Simulation summary

We ran optB88-vdW on LiPd2H (lithium palladium hydride) (space group Fd-3m, no. 227) and found that its longitudinal speed of sound in a polycrystal is 3.783 km/s, its transverse speed of sound in a polycrystal is 1.204 km/s and its elastic Debye temperature is 163.5 K.

We ran DFT-LDA on Pt3Au2 intermetallic (space group P-3m1, no. 164) (+1% equibiaxial strain in (11-20)) and found that its density of states within about 0.2 eV of the Fermi level is 0.982 states/eV per atom.

When Sc2Ru2Al intermetallic (space group Immm, no. 71) is calculated with r2SCAN meta-GGA, the density of states within about 0.2 eV of the Fermi level is 0.633 states/eV per atom.

We ran DFT-LDA on Ag3In2Ge (silver indium germanide) (space group P6/mmm, no. 191) and found that its density of states within about 0.2 eV of the Fermi level is 0.429 states/eV per atom.

When RbMgH2F (space group P4/mmm, no. 123) (+1.5% uniaxial deformation along [110]) is calculated with SOGGA11, the energy relative to the unstrained cell is 0.322 meV/atom and the uniaxial stress, positive in tension is 0.791 GPa.

When Sc3GeSe2 (space group Immm) (+3% uniaxial strain along [100], other dimensions held) is calculated with HSE12 (remark: without LO-TO splitting), the highest zone-center phonon frequency is 263 cm⁻¹.

When Ca2AgIn (space group P4/mmm) is calculated with PET-OMat-S (machine-learned potential) (remark: without LO-TO splitting), the highest zone-center phonon frequency is 160 cm⁻¹.

We ran PET-OMat-S (machine-learned potential) on CoPt3Si8 (space group Cmmm) and found that its shear modulus (Hill average) is 19.36 GPa, its Young's modulus (Hill average) is 55.72 GPa, its Poisson's ratio (Hill average) is 0.439, its longitudinal speed of sound in a polycrystal is 4.774 km/s, its transverse speed of sound in a polycrystal is 1.575 km/s and its elastic Debye temperature is 214.4 K.

When RhNiAs (rhodium nickel arsenide) (space group F-43m, no. 216) is calculated with HSEsol+SOC, the density of states within about 0.2 eV of the Fermi level is 0.397 states/eV per atom and the mean Fermi velocity is 5.631 10⁵ m/s.

We ran HSE12 on TiHf2Nb3C3 (titanium hafnium niobium carbide) (space group R3, no. 146) and found that its calculated band gap is 0.0 eV.

When ordered In0.4Al0.6P (space group R3m, no. 160) is calculated with r2SCAN meta-GGA, the mean electron effective mass is 0.35 electron masses.

When BaSrZnGe (barium strontium zinc germanide) (space group Amm2, no. 38) (with the lattice vectors of BaSrSnGe) is calculated with r2SCAN meta-GGA, the mean distance to the nearest neighbour is 3.021 Å and the mean distance from the Zn site to its 2 nearest neighbours is 2.579 Å.

We ran PET-MAD-S 1.6+D3(BJ) (machine-learned potential) on ordered Cs0.2Rb0.8F (space group C2/m, no. 12) and found that its formation energy is -2.9 eV per atom.

When HgIn4Sb4S (space group R3m) is calculated with CHGNet 0.3.0 (machine-learned potential), the volume is 34 Å³ per atom.

We ran rev-vdW-DF2 on Sr2Ru4Ge2AsP (space group Amm2) and found that its calculated band gap is 0.0 eV.

When ordered Sr0.8Ba0.2Te (space group I4/mmm, no. 139) is calculated with r2SCAN meta-GGA, the volume is 39 Å³ per atom.

We ran HSE06 hybrid DFT on K2Cd2OSe2 (space group C2/m) and found that its mean distance from K to its 2 nearest neighbours is 2.874 Å.

We ran HSEsol+SOC on V4MoC4 (space group I4/m) and found that its volume is 10 Å³ per atom.

We ran r2SCAN meta-GGA on TiPd7 (space group I4/mmm) (-1.2% biaxial strain in the (100) plane) and found that its lattice constant c is 15.42 Å, its density is 11.15 g/cm³, its mean distance to the nearest neighbour is 2.700 Å, its shortest distance from Ti to its first shell of neighbours is 2.675 Å, its longest distance from Ti to its first shell of neighbours is 2.767 Å and its strain normal to the (100) plane is 1.733 %.

We ran DFT (PBEsol) on BeZnCd2S2Se2 (space group Pm, no. 6) and found that its longitudinal speed of sound in a polycrystal is 4.450 km/s, its transverse speed of sound in a polycrystal is 2.223 km/s and its elastic Debye temperature is 265.6 K.

We ran CHGNet 0.3.0 (machine-learned potential) on CaZrGeO5 (space group C2/c, no. 15) (+1.6% equibiaxial strain in (001)) and found that its volume is 14 Å³ per atom.

We ran DFT (PBEsol) on V2WNb2 intermetallic (space group R-3m, no. 166) and found that its resistivity at 300 K is 22 μΩ cm.

When HfMnFe6Al4 intermetallic (space group C2/m, no. 12) is calculated with DFT (PBEsol), the transverse speed of sound in a polycrystal is 3.708 km/s and the elastic Debye temperature is 537.4 K.

When Zn3STe2 (space group Cmc21, no. 36) is calculated with r2SCAN meta-GGA, the lowest optical phonon at the zone centre (negative if imaginary) is 49.44 cm⁻¹, the mean lattice thermal conductivity at 300 K is 10.07 W/(m K) and the mean lattice thermal conductivity at 300 K with a single isotope of each element is 10.59 W/(m K).

When ordered TiS0.5Se0.5Te (space group P3m1, no. 156) (-2.4% equibiaxial strain in (0001)) is calculated with r2SCAN+rVV10, the lowest optical phonon at the zone centre (negative if imaginary) is 23.82 cm⁻¹.

When SbS2 (space group C2/m, no. 12) is calculated with B3LYP+SOC, the calculated band gap is 2.2 eV.

When SiGe (space group Pmma) (at 3 GPa) is calculated with HSE06 hybrid DFT, the calculated band gap is 0.9 eV. In the lab, Si0.5Ge0.5 (alloy, amorphous) shows an optical gap of 1.45 eV (film, hydrogenated a-Si,Ge:H, about 50 at.% Ge, glow discharge, Tauc plot).

We ran DFT-LDA on Mg2NF (space group R-3m, no. 166) and found that its volume is 11 Å³ per atom. As measured, Mg2NF (I41/amd) has a volume of 11.00 Å³/atom (diffraction).

When ordered CaHg0.5Zn1.5O3 (space group P3m1, no. 156) is calculated with r2SCAN meta-GGA, the density is 5.477 g/cm³, the mean distance to the nearest neighbour is 2.035 Å, the lattice constant a is 3.426 Å, the lattice constant c is 17.09 Å and the mean distance from the Ca site to its 4 nearest neighbours is 2.181 Å.

We ran PET-MAD-S 1.6 (machine-learned potential) on PbGeTe4 (space group I422, no. 97) and found that its highest zone-centre vibration of the computed cell is 176.7 cm⁻¹.

We ran DFT-LDA on LiLuC (lithium lutetium carbide) (space group F-43m, no. 216) and found that its calculated band gap is 0.8 eV.

We ran GAM on ordered In0.5Al0.5As0.25Sb0.75 (space group P-4m2, no. 115) (with the lattice vectors of In2Al2PSb3) and found that its lowest optical phonon at the zone centre (negative if imaginary) is 45.28 cm⁻¹.